DFT results

At the PBEsol level, O substituting for N in Zr2N [P42/mnm] (1 in 8) shows an a-axis lattice constant of 5.368 Å, a cell length c of 3.272 Å, a mean distance between the dopant and its 6 nearest neighbours of 2.266 Å and a lattice volume change on a per-atom basis of -0.169 %.
At the r2SCAN level, a neutral Cd vacancy defect in ordered Mg₀.₅Cd₀.₅S [P3m1, no. 156] (periodic cell with 36 atoms) shows an average outward displacement of the defect's nearest neighbors of -0.053 Å and a maximum change in position of a host atom of 0.093 Å.
According to PBEsol, a Ti atom occupying a Sc lattice site in ScIn₃O₆ [R3, no. 146] (site fraction 1/4) has a calculated largest eigenvalue gap in the neighborhood of the Fermi level of 2.025 eV and a calculated energy gap between occupied and unoccupied states of 0.000 eV.
At the PBE level, an Ir atom occupying a Ru lattice site in Ba₂LaRuO₆ [R3̄, no. 148] (14.3% Ir doping) (remark: doubtful: the moment doesn't fit the electron count, so bands are partly filled on this k-mesh) shows a M_tot per cell of 15.74 μ_B and a highest spin moment of any atom of 1.858 μ_B.
According to PBEsol, the (100) BaPtSi₃ surface [I4mm, no. 107] (4.4 Å slab) (remark: doubtful) has an electronic density of states near the Fermi level (within about 0.2 eV) of 0.570 states/eV per atom.
According to r2SCAN, ordered ScTa₀.₅Nb₀.₅O₄ [C222, no. 21] has a formation energy referenced to the I4̄m2 phases of ScTaO₄ and ScNbO₄ of 0.346 meV/atom.
At the r2SCAN level, anatase-type zirconia [I4₁/amd, no. 141] shows a mean atomic volume of 14.4 Å³/atom. In experiments on ZrO2 (P21/c), the volume is 11.73 Å³/atom (298 K, diffraction).
At the PBEsol level, ordered NbAs₀.₅P₀.₅ [Imm2, no. 44] shows a B_0 of 190 GPa.
At the PBEsol level, neutral Se on the Au site in SrAu₂Se₄ [I4₁/a, no. 88] (periodic cell with 28 atoms) (remark: doubtful) shows a M_tot per cell of 0.442 μ_B and a highest spin moment of any atom of 0.063 μ_B.
According to PBE, the (010) ordered GeS₀.₂Se₀.₂Te₀.₆ surface [Cm, no. 8] (8.2 Å slab) has a calculated electronic band gap of 0.85 eV.
According to MACE-MPA-0 (machine-learned potential), ordered PbZr₀.₅Ti₀.₅O₃ [Pmm2, no. 25] (remark: doubtful: the cell is unstable against strain in DFT) has a Hill-averaged shear modulus G_H of 24.02 GPa, a Hill Young's modulus E_H of 64.00 GPa and a ν_VRH of 0.332. Experiment gives PbZr0.5Ti0.5O3 (alloy) a shear modulus of 30 GPa (ceramic, sample possibly porous).
At the LDA level, the (100) surface of Sr2MgWO6 [I4/m] (5.6 Å film) shows a conduction band minimum below the vacuum level of 2.33 eV.
At the PBE level, a freestanding sheet of boron nitride [P6̄m2, no. 187] (layer number N = 1) shows a conduction band minimum below the vacuum level of 1.14 eV. Measurements on BN (cubic, F-43m) find an electron affinity of -0.3 eV.
According to LDA, a thin (110)-oriented layer of BeSnP₂ (slab thickness of about 10 Å, surface indexed in the ordered cell) has a calculated minimum direct energy gap of 0.675 eV.
At the PBEsol+D3 level, cadmium telluride shows a calculated largest eigenvalue gap in the neighborhood of the Fermi level of 0.552 eV and a calculated energy gap between occupied and unoccupied states of 0.552 eV. Experimentally, it has a band gap of 1.5 eV (zinc blende).
At the PBE level, the (010) CdZn₂SSe₂ surface [Cm, no. 8] (6.1 Å slab) shows a calculated electronic band gap of 1.82 eV.
At the r²SCAN+D3(BJ) level, the (101̄0) gallium nitride surface (11.2 Å slab) shows a calculated electronic band gap of 1.81 eV. In experiments on bulk GaN (wurtzite, P63mc), the band gap is 3.4 eV (at Γ).
According to revPBE+D3(BJ), a freestanding sheet of ordered GaTe₀.₅Se₀.₅ [R3m, no. 160] (2 monolayers) has a cleavage energy of 0.51 J/m2.
According to r2SCAN, a neutral Si vacancy defect in beta-silicon nitride [P6₃/m, no. 176] (supercell of 28 atoms, under silicon-rich conditions) (remark: doubtful: it includes the strain energy of another functional's geometry) has a formation energy E_f of 12.18 eV.
According to r2SCAN, ordered Cd₀.₇₅Zn₀.₂₅S [P4̄3m, no. 215] has a maximum zone-centre phonon frequency ω_max of the modelled cell of 300.5 1/cm.
At the PBEsol level, the (001) rutile manganese(II) fluoride surface [P4₂/mnm, no. 136] (8.3 Å slab) (remark: not the ground state) shows a net magnetization of 1.67 μ_B/atom.
At the HSE06@PBE level, ordered W₀.₅Mo₀.₅O₃ [Pm, no. 6] shows a calculated electronic band gap of 2.96 eV.
At the PBE level, Li₂ZnSi₃ [P3m1, no. 156] shows a mean atomic volume of 15.7 Å³/atom.
According to PBEsol, the (112̄0) 9R lithium surface (4.6 Å slab) has an electronic density of states near the Fermi level (within about 0.4 eV) of 0.543 states/eV per atom.
At the PBE level, a freestanding sheet of platinum ditelluride shows a conduction band minimum below the vacuum level of 4.00 eV.
At the PBEsol level, a neutral Ga vacancy in Heusler LiPd2Ga [Fm-3m] (32-atom cell, from the pure elements) shows a formation energy E_f of 2.43 eV.
At the vdW-DF-cx level, Br substituting for O (site 3 of 4) in Re2MoO9 [Cmmm] (1 in 18) shows an electronic density of states near the Fermi level (within about 0.4 eV) of 0.385 states/eV per atom.
At the PBE level, SnGe2O6 [C2] shows an electron effective mass of 0.41 m_0.
At the PBE level, the (0001) hcp lanthanum surface [P6₃/mmc, no. 194] (12.1 Å slab) shows an average distance from each atom to its closest neighbor of 3.606 Å, a film thickness t from the outermost nuclear positions of 8.985 Å and a separation of the closest pair of atoms of 3.606 Å.
At the HSE06@PBE level, a freestanding sheet of ordered WS₁.₅Se₀.₅ [Cm, no. 8] (2 monolayers) shows a calculated electronic band gap of 1.73 eV.
According to revPBE, a thin (001)-oriented layer of aluminum nitride (slab thickness of about 10 Å) has a conduction band minimum below the vacuum level of 1.32 eV.
At the PBE+D3 level, the (100) calcium diazenide surface [I4/mmm, no. 139] (5.4 Å slab) shows an electron work function of 2.62 eV.